Simulation summary

When Y₆P₃TeS₂ (C2/m) is calculated with PET-OMAD-S (machine-learned potential), the volume is 22.4 Å³/atom.
We ran DFT-PBEsol on CrVB (Ima2) and found that its volume is 9.7 Å³/atom.
When W2C (I4/mcm) is calculated with HSE12s, the volume is 11.7 Å³/atom.
In the lab, BaO2 (I4/mmm) shows a volume of 16.33 Å³/atom (diffraction). We ran PET-MAD-S 1.6 (machine-learned potential) on barium peroxide (Pa3̄) and found that its volume is 19.1 Å³/atom.
We ran GFN1-xTB (tight binding) on Ge₃Si₂C (I4̄m2) (at 10 GPa) and found that its volume is 18.0 Å³/atom.
When full-Heusler BiAuSr₂ is calculated with PBEsol+D3, the volume is 29.8 Å³/atom.
When Sc6NiRu2Ir3 (C2/m) (+3% uniaxial strain along [010]) is calculated with mBEEF, the volume is 16.5 Å³/atom.
As measured, unstrained TaC (Fm-3m) has a volume of 11.04 Å³/atom (diffraction). We ran DFT-PBEsol on rock-salt tantalum carbide (+0.8% biaxial strain in the (110) plane) and found that its volume is 11.1 Å³/atom.
We ran LAK on PtCuGa4 (P4/mmm) and found that its volume is 17.4 Å³/atom.
When RuIrGa2 (Fm-3m) is calculated with LAK, the volume is 14.1 Å³/atom.
When RuTa₅ (Cmmm) is calculated with BEEF-vdW, the volume is 17.5 Å³/atom.
When Pd₅Mg (Cmmm) is calculated with EAM (force field), the volume is 15.6 Å³/atom.